Simulation summary

formula  symmetry  case  functional  remark  result  experiment
CuSbS2  R3m  at 8 GPa  DFT-PBEsol  -  cell volume per atom 18.8 Å³ per atom  CuSbS2 (Pnma) at ambient pressure: volume = 20.70 Å³/atom (diffraction)
CdI2-type HfSe$_{2}$  -  -  rev-vdW-DF2  without LO-TO splitting  highest phonon wavenumber at q = 0 (without LO–TO splitting) 212 cm⁻¹  -
ZnSiN2  R3m  -  DFT (r2SCAN)  -  direction-averaged hole mass m$_{h}$ (harmonic mean) 0.665 mₑ  -
In2GeSnO7  Cm  -  DFT-PBE  -  calculated lowest direct bandgap 1.594 eV  -
MnTa$_{4}$S$_{8}$  P6$_{3}$/mmc, #194  -1.2% equibiaxial strain in (0001)  DFT-PBE  -  cell volume per atom 18.2 Å³ per atom  -
ZnGeN$_{2}$  R$\bar{3}$m, #166  -  DFT-PBE  doubtful: it includes the strain energy of another functional's geometry  formation energy from the elements 0.26 eV atom⁻¹  -
Al$_{2}$GaInO$_{6}$  R3, #146  -  DFT-PBE  -  cell length a 5.054 Å; cell length c 13.74 Å; D$_{calc}$ 5.484 g/cc; mean nearest-neighbor separation 1.929 Å  -
In2AlSb3  Cm  Cm order with 39% unlike pairs  PET-OMat-S (machine-learned potential)  -  energy per atom referenced to the Cm-ordered phase with 44% unlike pairs -3.103 meV atom⁻¹  -